Calculated properties

* ZrNiSi2 (Pmn21), -1.5% biaxial strain in the (100) plane: SevenNet-0 (machine-learned potential) cell volume per atom 14.2 Å³ per atom
* monoclinic Ga$_{3}$In$_{3}$S$_{2}$Se$_{4}$ (Cm, no. 8), -2% uniaxial deformation along [100]: SevenNet-0+D3(BJ) (machine-learned potential) cell volume per atom 26.0 Å³ per atom
* PbHfO3 (I4/m): GGA-PBEsol cell volume per atom 16.6 Å³ per atom [observed: PbHfO3 (Pbam): volume = 13.97 Å³/atom (diffraction)]
* trigonal Ta$_{2}$ZrC$_{3}$ (P-3m1, no. 164), biaxially strained by +3.6% in the (0001) plane: PET-OMat-S (machine-learned potential) cell volume per atom 12.3 Å³ per atom
* monoclinic Pt$_{3}$TaSe$_{8}$ (P2/m, no. 10): PBE+D3(BJ) cell volume per atom 21.0 Å³ per atom
* hexagonal PdCo (P-6m2, no. 187): r²SCAN cell volume per atom 13.1 Å³ per atom
* wurtzite ZnS (P63mc), +1% uniaxial strain along [0001]: GGA-PBE cell volume per atom 20.3 Å³ per atom [observed: unstrained ZnS (P63mc): volume = 19.81 Å³/atom (diffraction)]
* monoclinic Sn$_{2}$CuAg$_{5}$ (Pm, no. 6), -1% uniaxial deformation along [010]: r²SCAN cell volume per atom 18.1 Å³ per atom
* trigonal InNaB$_{2}$C$_{2}$ (P-3m1, no. 164), at 6 GPa: GGA-PBEsol cell volume per atom 10.3 Å³ per atom
* wurtzite HgTe (P6$_{3}$mc, no. 186): GGA-PBEsol cell volume per atom 34.6 Å³ per atom [observed: HgTe (F-43m): volume = 34.01 Å³/atom (diffraction)]
* GaInAsSb (Pmm2): GGA-PBE cell volume per atom 29.7 Å³ per atom
* rhombohedral Al$_{5}$Ni (R-3c, no. 167): GGA-PBEsol cell volume per atom 14.7 Å³ per atom